Computed values

Mg₂Ti₃O₈ (No. 186), +0.75% uniaxial strain along [0001] / DFT-PBEsol / volume per atom: 10.9 Å3/atom
TaNbO₅ (No. 6), -2.25% uniaxial strain along [100] / DFT-PBE / volume per atom: 14.0 Å3/atom
PtNi4Zn5 (C2/m) / PET-OMat-S (machine-learned potential) / volume per atom: 12.6 Å3/atom
NaAgB2S4 (I422) / DFT-PBEsol / volume per atom: 15.6 Å3/atom
HfTa₃O₈ (No. 123) / DFT-PBE / volume per atom: 10.6 Å3/atom
GeSiO₄ (No. 4), +3% uniaxial strain along [100] / DFT-PBE / volume per atom: 15.9 Å3/atom
HfWO₅ (No. 25) / DFT-PBE / volume per atom: 14.5 Å3/atom
VAlO3 (R32), +2% uniaxial strain along [11-20] / DFT-PBEsol / volume per atom: 9.3 Å3/atom
CaFeBO4 (Ccc2) / PBE+U / volume per atom: 14.1 Å3/atom
14H-SiC (P3m1), at 5 GPa / Vashishta (force field) / volume per atom: 10.1 Å3/atom; vs lab value: SiC (P3m1) at ambient pressure: volume 10.35 Å³/atom (diffraction)
Si₄GeC₃ (No. 8) / MACE-MPA-0 (machine-learned potential) / volume per atom: 12.9 Å3/atom
Ag₂CuSn (No. 11), +1% biaxial strain in the (001) plane / PET-MAD-S 1.6 (machine-learned potential) / volume per atom: 17.4 Å3/atom
Zn5S4Se (I-4m2) / optB88-vdW / volume per atom: 21.1 Å3/atom
GaAlSe₃ (No. 12), at 0.5 GPa / PET-MAD-S 1.6 (machine-learned potential) / volume per atom: 22.3 Å3/atom
Sr₂TiNbO₆ (No. 123), -1.5% uniaxial strain along [100] / DFT-PBEsol / volume per atom: 12.3 Å3/atom
Pt₃Se₄Te₂ (No. 156), +1% biaxial strain in the (0001) plane / rev-vdW-DF2 / volume per atom: 22.0 Å3/atom
ScMn₂AlAs (No. 107), spins ferromagnetic / DFT-PBEsol / volume per atom: 15.3 Å3/atom
In₂AlP₂Sb (No. 44) / DFT-PBEsol / volume per atom: 26.4 Å3/atom
Ge₂Sc₂Te₅ (No. 164), -1.2% biaxial strain in the (0001) plane / DFT (LDA) / volume per atom: 26.7 Å3/atom
AlGaNAs (No. 8), Cm order with 56% unlike pairs / PET-OMAD-S (machine-learned potential) / volume per atom: 16.2 Å3/atom
RbFeV₂O₇ (No. 13) / PBE+U / volume per atom: 13.4 Å3/atom
LuAuGe (No. 186), -1% uniaxial strain along [0001] / DFT-PBEsol / volume per atom: 19.5 Å3/atom; vs lab value: unstrained LuAuGe (P63mc): volume 19.68 Å³/atom (diffraction)
In₂GaAlP₄ (No. 115), +0.5% biaxial strain in the (001) plane / GFN1-xTB (tight binding) / volume per atom: 23.9 Å3/atom
BiSbTe₃ (No. 160) / PBE+D4 / volume per atom: 33.0 Å3/atom